Within PBEsol, Ti6PdPt in Pm-3 is found to have an E_f of -0.5 eV per atom. the Co-Rh compound CoRh in No. 62 was studied in r2SCAN, where its E_f equals 0.0 eV per atom. the Cu-Cd-Al compound Cu₅Cd₂Al in No. 139 was studied in MACE-MPA-0 (machine-learned potential), where its E_f equals 0.0 eV per atom. Within vdW-DF-C09, the barium iridium oxide Ba₃IrO₆ in No. 225 (remark: doubtful: it includes the strain energy of another functional's geometry) is found to have an E_f of -2.3 eV per atom. Within SevenNet-0+D3(BJ) (machine-learned potential), C₅H₄Br₂OS₂ in No. 15 is found to have an E_f of -0.2 eV per atom. RuPd2NiSi4 in Pm was studied in MACE-MPA-0 (machine-learned potential), where its E_f equals -0.5 eV per atom. the cesium tantalum oxide Cs₃TaO₄ in No. 121 was studied in HSE06, where its E_f equals -2.3 eV per atom. Hf₃Zr₂MnGaSb₂ in No. 38 (spins ferromagnetic) was studied in r2SCAN, where its E_f equals -0.5 eV per atom. the zirconium gallium silicide Zr₄GaSi in No. 97 was studied in LDA (remark: doubtful: it includes the strain energy of another functional's geometry), where its E_f equals -0.7 eV per atom. Within SevenNet-l3i5 (machine-learned potential), Mo2Co5Ir in Amm2 is found to have an E_f of -0.1 eV per atom. Within SOGGA, the vanadium nickel silicide VNiSi in No. 189 (remark: not the ground state) is found to have an E_f of -0.7 eV per atom. Within HSE06, the Pd-Co-Al compound Pd₆CoAl₂ in No. 69 (remark: not the ground state) is found to have an E_f of -0.8 eV per atom. GeCoSi in No. 62 was studied in LDA (remark: doubtful: it includes the strain energy of another functional's geometry), where its E_f equals -0.2 eV per atom. C2H3AuClN in P21/m was studied in r²SCAN+D3(BJ), where its E_f equals -0.1 eV per atom. Within MACE-MPA-0 (machine-learned potential), Sm6O6TeS2 in P-31m is found to have an E_f of -3.1 eV per atom. the Sr-Ga-Sn compound Sr₅Ga₅Sn in No. 187 was studied in PBEsol, where its E_f equals -0.5 eV per atom. Within LDA, the Al-Pt-Mn compound Al₅Pt₄Mn in No. 123 (remark: doubtful: it includes the strain energy of another functional's geometry) is found to have an E_f of -0.8 eV per atom. Within r2SCAN, the rubidium lead telluride Rb₂PbTe₂ in No. 72 is found to have an E_f of -0.9 eV per atom. MnZn₃Te₂Se₂ in No. 35 was studied in PBEsol (remark: not the ground state), where its E_f equals -0.4 eV per atom. Within GAM, Tl2GeClBr3 in Immm is found to have an E_f of -0.9 eV per atom. the Sc-Ni-Hg compound Sc₃Ni₂Hg in No. 123 was studied in PBEsol, where its E_f equals -0.5 eV per atom. the lead cadmium sulfide Pb₃Cd₂S₅ in No. 166 was studied in MACE-MPA-0 (machine-learned potential), where its E_f equals -0.5 eV per atom. Within r2SCAN, stumpflite (PtSb) is found to have an E_f of -0.4 eV per atom. As measured, it has a formation enthalpy of -105 kJ/mol (298.15 K, direct synthesis calorimetry). Within N12, the tantalum tungsten telluride Ta₄WTe₁₀ in No. 160 (remark: doubtful: it includes the strain energy of another functional's geometry) is found to have an E_f of -0.3 eV per atom. Within MACE-MPA-0 (machine-learned potential), LaY2Al3O9 in Cm is found to have an E_f of -3.2 eV per atom. Within PBE+U, the Eu-Ir-Zn compound Eu₃Ir₄Zn₇ in No. 71 is found to have an E_f of -0.3 eV per atom. Ba2CaSe2F2 in P-4m2 was studied in r2SCAN, where its E_f equals -3.1 eV per atom. ordered InP₀.₂₅Sb₀.₇₅ in No. 23 was studied in r2SCAN (remark: doubtful: it includes the strain energy of another functional's geometry), where its E_f equals 0.0 eV per atom. the magnesium copper silver iodide MgCuAgI₄ in No. 39 was studied in HSE06, where its E_f equals -0.8 eV per atom. GaAl4P2As3 in I-4m2 was studied in WC (remark: doubtful: it includes the strain energy of another functional's geometry), where its E_f equals -0.5 eV per atom. the rhenium molybdenum oxide ReMoO₆ in No. 123 was studied in BLYP (remark: doubtful: it includes the strain energy of another functional's geometry), where its E_f equals -1.9 eV per atom. Within r²SCAN+SOC, the copper tin telluride Cu₂SnTe₃ in No. 44 (remark: doubtful: it includes the strain energy of another functional's geometry) is found to have an E_f of -0.2 eV per atom. In the lab, Cu2SnTe3 (phase not stated) shows a formation enthalpy of -0.205 eV/atom (298 K, EMF).